DFT results

formula	space group	system	experiment	method	remark	result
Rh2O3(II)-type In2O3	-	+3% biaxial strain in the (010) plane	-	DFT-PBEsol	-	strain energy Es 17.95 meV/atom; mean in-plane normal stress in the tension-positive convention 7.437 GPa
CaSc2ZrO6	No. 148	-	-	DFT-r2SCAN	-	formation energy -3.65 eV atom⁻¹
CsAlS2	No. 15	+2.4% uniaxial strain along [010], other dimensions held	-	rSCAN	-	theoretical band gap 3.94 eV
SrCaAl4O8	Pm	-	-	r²SCAN+rVV10	-	cell volume per atom 10.7 Å³/atom
anatase HfO2	-	+1% uniaxial strain along [001]	unstrained HfO2 (phase not stated): smallest direct gap = 5.9 eV	DFT (LDA)	-	theoretical minimum direct band gap 4.542 eV
AgSb	No. 11	-	-	DFT-PBEsol	-	N(E) within ~0.2 eV of EF 0.383 states/eV per atom; average Fermi velocity 9.765 10⁵ m/s; polarization-averaged intraband plasma energy 7.616 eV; (ρλ)_avg over directions 9.516 10⁻¹⁶ Ω m²
Ag4TiSe4	I-42m	-	-	DFT-PBEsol	-	wavenumber of the lowest-lying optical phonon at the Brillouin zone centre (negative if imaginary) 25.55 1/cm; average electronic part of the relative permittivity 9.125; mean phonon thermal conductivity κph at a temperature of 300 K 0.372 W m⁻¹ K⁻¹; 300 K lattice thermal conductivity (LTC) transverse to the c axis 0.460 W m⁻¹ K⁻¹; phonon thermal conductivity along the c-axis at 300 K 0.195 W m⁻¹ K⁻¹; mean κ_lat of the monoisotopic crystal at T = 300 K 0.372 W m⁻¹ K⁻¹
Cs2WO2S2	No. 15	-2.25% biaxial strain in the (001) plane, other dimensions held	-	DFT-HSE06	-	theoretical minimum direct band gap 3.839 eV
SrClBr	No. 166	-1% biaxial strain in the (11-20) plane	-	DFT-r2SCAN	without LO-TO splitting	highest-frequency Γ mode without LO–TO splitting 179 1/cm
Re5S6Se4	No. 8	-	-	r²SCAN+D3(BJ)	-	cell volume per atom 18.9 Å³/atom
PtPdCu2	No. 225	-	-	DFT-PBEsol	-	cell volume per atom 13.1 Å³/atom
In2CuGa3O6	No. 12	-1.5% biaxial strain in the (001) plane	-	MACE-MPA-0 (machine-learned potential)	without LO-TO splitting	highest-frequency Γ mode without LO–TO splitting 608 1/cm
Cu2ScAlSe4	No. 121	+1.5% biaxial strain in the (001) plane, other dimensions held	-	DFT-r2SCAN	-	mean NN distance 2.452 Å; shortest Sc–X distance (X in the first shell) 2.610 Å; first-shell Sc bond distance (max.) 2.610 Å
LaScZn2	P4/mmm	-	-	DFT (LDA)	doubtful: it includes the strain energy of another functional's geometry	formation energy -0.30 eV atom⁻¹
tetradymite (Bi2Te2S)	No. 166	-1% uniaxial strain along [11-20]	unstrained Bi2Te2S (R-3m): volume = 32.48 Å³/atom (diffraction)	r²SCAN+rVV10	-	cell volume per atom 31.7 Å³/atom
LaY2Ga	No. 25	-	-	DFT-r2SCAN	doubtful: it relaxed to a cell whose proportions differ from the given one's by over 8%	bulk elastic modulus 43 GPa